formula	symmetry	system	method	result	measured
trigonal VSeTe	P3̄m1, #164	on the lattice of MoSeTe	rev-vdW-DF2	density of states at the Fermi level 0.216 states/eV per atom; spin polarisation near the Fermi level -47.91 %; largest spin moment on one atom 0.838 μB	-
CuCrO2	C2/m	+0.8% uniaxial strain along [001]	DFT-PBEsol	volume 10.5 Å³ per atom	unstrained CuCrO2 (R-3m): volume = 10.91 Å³/atom (diffraction)